Computed values

Formula	Space group	Functional	Result	experiment
Gd2OS2	P21/c	DFT-HSE06	electronic permittivity 5.65; refractive index 2.38; birefringence 0.078; reflectance below the gap 0.166; electronic polarisability 14.5 Å³ per formula unit	-
NaGdSe2	R-3m	r2SCAN+rVV10 and HSE06	electronic permittivity 5.40; ionic permittivity 7.50; refractive index 2.32; birefringence 0.274; reflectance below the gap 0.159; electronic polarisability 14.6 Å³ per formula unit	-
SrCa2Bi2	P-3m1	DFT-HSE06	electronic permittivity 8.05; refractive index 2.84; birefringence 0.141; reflectance below the gap 0.229; electronic polarisability 31.5 Å³ per formula unit	-
calcite (CaCO3)	-	DFT-r2SCAN	electronic permittivity 2.63; ionic permittivity 5.82; refractive index 1.62; birefringence 0.171; reflectance below the gap 0.056; electronic polarisability 5.14 Å³ per formula unit	electronic permittivity = 2.17 (along c, infrared reflectance), refractive index = 1.59 (293 K), size of the birefringence = 0.17 (calcite, single crystal, visible light)
KZnB3O6	P-1	DFT-HSE06	electronic permittivity 2.40; refractive index 1.55; birefringence 0.122; reflectance below the gap 0.046; electronic polarisability 10.3 Å³ per formula unit	-
BaNb(PO4)2	C2/m	DFT-HSE06	electronic permittivity 2.95; refractive index 1.72; birefringence 0.049; reflectance below the gap 0.070; electronic polarisability 16.5 Å³ per formula unit	-
LiNb3O8	Cm	DFT-HSE06	electronic permittivity 4.20; refractive index 2.05; birefringence 0.128; reflectance below the gap 0.118; electronic polarisability 19.7 Å³ per formula unit	-
monoclinic Lu2O3	C2/m	DFT-r2SCAN	electronic permittivity 4.15; ionic permittivity 15.8; refractive index 2.04; birefringence 0.044; reflectance below the gap 0.116; electronic polarisability 7.85 Å³ per formula unit	refractive index = 1.99 (B, at 589 nm); Lu2O3 (Ia-3): electronic permittivity = 4
Sr2MnPdO6	R-3	DFT-HSE06	electronic permittivity 11.3; refractive index 3.35; birefringence 0.100; reflectance below the gap 0.292; electronic polarisability 21.6 Å³ per formula unit	-
Sr3YCr2O8	P1	DFT-HSE06	electronic permittivity 4.56; refractive index 2.13; birefringence 0.170; reflectance below the gap 0.131; electronic polarisability 23.3 Å³ per formula unit	-
CaNbF6	P-1	r2SCAN and HSE06	electronic permittivity 1.92; ionic permittivity 3.43; refractive index 1.39; birefringence 0.008; reflectance below the gap 0.026; electronic polarisability 8.45 Å³ per formula unit	-
Ag2HgSiSe2S2	C2	DFT-r2SCAN	electronic permittivity 7.66; ionic permittivity 6.38; refractive index 2.77; birefringence 0.120; reflectance below the gap 0.220; electronic polarisability 31.5 Å³ per formula unit	-
Na4NpO5	I4/m	r2SCAN and HSE06	electronic permittivity 3.18; ionic permittivity 7.24; refractive index 1.78; birefringence 0.058; reflectance below the gap 0.079; electronic polarisability 12.9 Å³ per formula unit	-
RbVO(PO4)	P2_12_12_1	DFT-HSE06	electronic permittivity 2.57; refractive index 1.60; birefringence 0.094; reflectance below the gap 0.054; electronic polarisability 10.3 Å³ per formula unit	-
InAl2P3	Cc	DFT-HSE06	electronic permittivity 7.81; refractive index 2.79; birefringence 0.020; reflectance below the gap 0.224; electronic polarisability 22.0 Å³ per formula unit	-
SrCa2Se3	Immm	r2SCAN and r2SCAN+rVV10	electronic permittivity 4.98; ionic permittivity 5.96; refractive index 2.23; birefringence 0.001; reflectance below the gap 0.145; electronic polarisability 22.3 Å³ per formula unit	-